Simulation summary

Cu3N (cuprous nitride) [#221] by r2SCAN → ΔEf 0.26 eV per atom; vs measured: formation enthalpy 74.4 kJ/mol (D0_9, 298.15 K)
CsYHgSe3 [#63] by vdW-DF2 → unit-cell parameter a 4.423 Å, b-axis lattice constant 16.400 Å, c 11.477 Å; vs measured: a = 4.223, b = 15.839, c = 10.997 Å (153 K, diffraction, on the paper's own axes)
SrHfO3 (strontium hafnium oxide) [#62] by PBE → ΔEf -3.34 eV per atom; vs measured: formation enthalpy -426.26 kcal/mol (298 K)
CsBa2SnS4Cl [#14] by rev-vdW-DF2 → ΔEf -1.69 eV per atom
zinc-blende indium(III) antimonide by PBE0 → νTO(Γ) 179 1/cm; vs measured: zone-centre TO phonon 185 cm⁻¹ (cubic)
chalcopyrite zinc tin diphosphide by r2SCAN+D3 → C33 117 GPa, C44 58.2 GPa, C66 57.9 GPa
UB2 [P6/mmm] by HSE06 → unit-cell parameter a 3.100 Å, c 4.007 Å; vs measured: a = 3.136, c = 3.988 Å (AlB2 type)
FeSb2O4 [P42/mbc] by HSE06 (remark: the highest polar mode's) → νTO(Γ) 709 1/cm
AlB2-type manganese diboride [#191] by B3LYP → volume 8.4 Å3/atom; vs measured: volume 7.93 Å³/atom (diffraction)
hcp terbium metal by PBE+D3 (remark: 4f moments left out) → net magnetic moment μ 0.00 Bohr magnetons per atom; vs measured: saturation moment per atom 9.34 μB (extrapolated to 0 K)
YB4 [P4/mbm] by PET-OMat (a learned potential that was trained on PBE), at its own relaxed structure and not DFT's → ΔEf -0.59 eV per atom; vs measured: formation enthalpy -261.7 kJ/mol (UB4 type, 298 K, reaction calorimetry with Pt)
o-Fe7C3 [#62] by r2SCAN, at 300 K with vibrations → volume 9.2 Å3/atom; vs measured: volume 9.31 Å³/atom (diffraction)
CeCo3B2 [#191] by rev-vdW-DF2 → ΔEf -0.51 eV per atom
gamma-silver(I) iodide by r2SCAN+D4 → computed band gap 1.82 eV; vs measured: band gap 2.91 eV
α-cobalt(II) orthosilicate by HSEsol → Debye temperature TD 579 K; vs measured: Debye temperature 548 K (single crystal, from elastic constants, mean sound speed from measured single-crystal elastic constants)
BaY2CuO5 (Y-211) [#62] by LDA → spin moment of copper 0.51 Bohr magnetons; vs measured: ordered moment 0.55 μB (orthorhombic Pnma, for Cu, neutron diffraction)
spinel Yb2CdS4 by LDA → net magnetic moment μ 0.12 Bohr magnetons per atom
zinc-blende AlP [F-43m] by r2SCAN+D4 → bulk elastic modulus 92 GPa; vs measured: bulk modulus 95 GPa
CsGdCdSe3 [Cmcm] by HSE06+D3 → spin moment of gadolinium 7.01 Bohr magnetons
Rh2VSn [#139] by PBEsol → spin moment of vanadium 1.02 Bohr magnetons
inverse spinel magnesium ferrite [#74] by PBE+D3 (remark: D3 may have made this false) → volume 10.3 Å3/atom; vs measured: MgFe2O4 (P4122): volume 9.98 Å³/atom (diffraction)
rutile MgF2 [P42/mnm] by BLYP → static εr 5.7; vs measured: static permittivity 5 (bulk value)
NdB4 [P4/mbm], on the r2SCAN structure by RPA → ΔEf -0.60 eV per atom; vs measured: formation enthalpy -266 kJ/mol (give or take 0.016, at 298 K)
YbCl2 [Pbca] by r2SCAN+D3 → unit-cell parameter a 6.597 Å, b-axis lattice constant 12.859 Å, c 6.868 Å; vs measured: a = 6.7, b = 13.18, c = 6.96 Å (diffraction, on the paper's own axes)
dhcp lanthanum metal by MS2 → unit-cell parameter a 3.722 Å, c 11.895 Å; vs measured: a = 3.774, c = 12.17 Å (four-layer hexagonal close-packed cell)
NaLuS2 (sodium lutetium sulfide) [#166], on the r2SCAN structure by G0W0@HSE06 → computed band gap 4.15 eV
C-type yttrium(III) oxide, on the r2SCAN structure by CAM-B3LYP → computed band gap 8.80 eV; vs measured: band gap 5.6 eV (approximate)
ZrIrSn [#190] by r2SCAN → atomisation energy per atom 6.19 eV per atom
Cs2ZnSn3Se8 [#19], on the r2SCAN+rVV10 structure by HSE06 with spin-orbit coupling → computed direct band gap 1.93 eV; vs measured: band gap 2.12 eV (orthorhombic)
inverse spinel NFO [#74] by PBE+U → unit-cell parameter a 5.997 Å, b-axis lattice constant 5.975 Å, c 8.438 Å
Ba3Bi2TeO9 [#165] by MS2 → volume 16.4 Å3/atom; vs measured: volume 16.41 Å³/atom (diffraction)
hcp gadolinium metal by HSE06 → net magnetic moment μ 7.90 Bohr magnetons per atom; vs measured: saturation moment per atom 7.55 μB (magnetization)